DFT results

Sr3O2Te (P-3m1) | MACE-MPA-0+D3(BJ) (machine-learned potential) | mean atomic volume 23 Å^3/atom
Zn9Hg2Fe2 (I-43m, no. 217) | PBE | mean atomic volume 15 Å^3/atom
AlGaPt8Y2 (Cmmm, no. 65) | PBEsol | mean atomic volume 17 Å^3/atom
MoWO2S2 (P-6m2, no. 187) | PBE+D3(BJ) | mean atomic volume 14 Å^3/atom
titania (TiO2) (P3_121, no. 152) | PET-OMAD-S (machine-learned potential) | mean atomic volume 20 Å^3/atom; vs experiment: TiO2 (P42/mnm): volume 10.40 Å³/atom (diffraction)
WMoN3F3 (Cm), +2.4% biaxial strain in the (100) plane | PBEsol | mean atomic volume 16 Å^3/atom
Rh7Eu2GdB2 (P6_3/mmc, no. 194) | PBE+U | mean atomic volume 16 Å^3/atom
CdI2-type hafnium(IV) selenide | LDA | mean atomic volume 24 Å^3/atom
In3P2Sb (Imm2, no. 44) | PBE+D3(BJ) | mean atomic volume 29 Å^3/atom
chromic oxide (Cr2O3) (R-3c, no. 167) | PET-OMat-S (machine-learned potential) | mean atomic volume 10 Å^3/atom; vs experiment: volume 9.65 Å³/atom (diffraction)
hexagonal diamond elemental tin | PBE | mean atomic volume 36 Å^3/atom; vs experiment: Sn (I41/amd): volume 27.05 Å³/atom (diffraction)
NbTaAl2O8 (Cm, no. 8), -4.5% strain applied along the [010] axis | SevenNet-l3i5 (machine-learned potential) | mean atomic volume 12 Å^3/atom
AlIn2ScO6 (P-6m2, no. 187) | LDA | mean atomic volume 12 Å^3/atom
WTa5C2N4 (Cm, no. 8) | PET-OMat-S (machine-learned potential) | mean atomic volume 12 Å^3/atom
Al7As4Sb3 (R3m, no. 160), -0.5% biaxial strain parallel to (0001) | PET-OMAD-S (machine-learned potential) | mean atomic volume 25 Å^3/atom
Al2GaN3 (Cmc2_1, no. 36) | PET-MAD-S 1.6 (machine-learned potential) | mean atomic volume 11 Å^3/atom
ZnSn2CdO4 (P4mm, no. 99), pressurized to 2 GPa | r2SCAN+D3(BJ) | mean atomic volume 14 Å^3/atom
ordered Sn0.25Ge0.75Te (Cm, no. 8) | PBE | mean atomic volume 30 Å^3/atom
MnAs2F12 (I-42d, no. 122) | PBE+U | mean atomic volume 15 Å^3/atom
palladium diselenide (PdSe2) (Pa-3, no. 205) | r2SCAN | mean atomic volume 20 Å^3/atom; vs experiment: PdSe2 (Pbca): volume 21.20 Å³/atom (diffraction)
PtZrAs2Cl2 (P2/m, no. 10), pressurized to 4.5 GPa | PBE+D3(BJ) | mean atomic volume 19 Å^3/atom
HfMo2NbS8 (P-6m2, no. 187) | vdW-DF-cx | mean atomic volume 19 Å^3/atom
SnHfO4 (Cmmm, no. 65), +2% biaxial strain parallel to (001) | PBEsol | mean atomic volume 13 Å^3/atom
ScB5N6 (P-6m2, no. 187) | r2SCAN+D3(BJ) | mean atomic volume 10 Å^3/atom
Mn3As4O6F6 (I-43m, no. 217) | PBE+U | mean atomic volume 16 Å^3/atom
ordered Sc0.25Al0.75N (Pm-3m, no. 221), +3% strain applied along the [110] axis | LDA | mean atomic volume 9 Å^3/atom
Cu (Fm-3m) | PBEsol | mean atomic volume 12 Å^3/atom; vs experiment: volume 11.81 Å³/atom (diffraction)
TiZrCa2O6 (P4/mmm, no. 123) | rigid-ion Morse (force field) | mean atomic volume 13 Å^3/atom
Ga2CuAgSe4 (I-4, no. 82) | PBEsol | mean atomic volume 23 Å^3/atom
Ga2BiScO6 (R3, no. 146) | BLYP | mean atomic volume 13 Å^3/atom
VTa2P3 (P-6, no. 174) | PET-OMat-S (machine-learned potential) | mean atomic volume 17 Å^3/atom
Cr2Hg4As3I3 (Pm, no. 6), -0.75% biaxial strain parallel to (100) | PET-OMat-S (machine-learned potential) | mean atomic volume 33 Å^3/atom